DFT results

At the r²SCAN+rVV10 level, PbBrF (P4/nmm) shows a net spin moment of 0.0 μB per atom. According to r²SCAN, GdAlSi (I41md) has a volumetric mass density of 5.70 g/cm^3, an energy relative to the most stable decomposition products of -42 meV per atom, a cohesive energy of 4.76 eV atom⁻¹ and a N(E_F) of 0.08 per eV per atom. According to HSE06, AgZn3InS5 (P1) has a calculated electronic band gap of 2.4 eV. At the r²SCAN level, pyrite-type PtBi2 (Pa-3) shows a V/N of 26 Å3/atom. In experiments on PtBi2 (Pa-3), the volume is 25.08 Å³/atom (diffraction).